First-principles data

G0W0@r²SCAN gives tetragonal Ca2MgSi2O7 (space group P-421m) a calculated G₀W₀ quasiparticle band gap of 7.72 eV. Measurements on Ca2MgSi2O7 (P-421m) find an optical gap of 7.0 eV (roughly, between 10 K and room temperature, from the excitation spectra of Eu²⁺).

G0W0@r²SCAN gives tetragonal BiScO4 (space group I41md) a calculated G₀W₀ quasiparticle band gap of 1.54 eV.

G0W0@r²SCAN predicts that Ra5V3O12F (space group P63/m) has a calculated G₀W₀ quasiparticle band gap of 6.59 eV.

G0W0@r²SCAN gives chalcopyrite CdSiAs2 a calculated G₀W₀ quasiparticle band gap of 1.37 eV. As measured, it has a band gap of 1.55 eV (chalcopyrite, at Γ).

G0W0@r²SCAN predicts that Bi2OSe2 (space group P4/nmm) has a calculated G₀W₀ quasiparticle band gap of 1.22 eV.

G0W0@r²SCAN predicts that tetragonal YPO4 has a calculated G₀W₀ quasiparticle band gap of 9.29 eV. Measurements on YPO4 (I41/amd) find an optical gap of 8.55 eV (powder, 7 K, exciton peak in VUV luminescence excitation spectrum).

G0W0@r²SCAN predicts that hexagonal Ba3SrNb2O9 (space group P63/m) has a calculated G₀W₀ quasiparticle band gap of 5.77 eV.

G0W0@r²SCAN predicts that monoclinic Ra3Nb4O13 (space group C2/c) has a calculated G₀W₀ quasiparticle band gap of 6.30 eV.

G0W0@r²SCAN gives tetragonal AgCuAl2S4 (space group I-42m) a calculated G₀W₀ quasiparticle band gap of 2.53 eV.

G0W0@r²SCAN gives rhombohedral ordered Hg0.2Cd0.8S (space group R3m) a calculated G₀W₀ quasiparticle band gap of 1.66 eV.

G0W0@r²SCAN gives tetragonal Y3Ge6N11 (space group P4bm) a calculated G₀W₀ quasiparticle band gap of 4.30 eV.

G0W0@r²SCAN predicts that orthorhombic AlSb3O6 (space group Cmc21) has a calculated G₀W₀ quasiparticle band gap of 4.69 eV.

G0W0@r²SCAN gives orthorhombic ordered MgSe0.8S0.2 (space group Immm) a calculated G₀W₀ quasiparticle band gap of 3.62 eV.

G0W0@r²SCAN predicts that orthorhombic MgGa2GeN4 (space group Pmn21) has a calculated G₀W₀ quasiparticle band gap of 3.99 eV.

G0W0@r²SCAN predicts that monoclinic Ca(SCN)2 (space group C2/c) has a calculated G₀W₀ quasiparticle band gap of 6.06 eV.

G0W0@r²SCAN predicts that monoclinic Ga2Si2O7 (space group P21/c) has a calculated G₀W₀ quasiparticle band gap of 7.06 eV.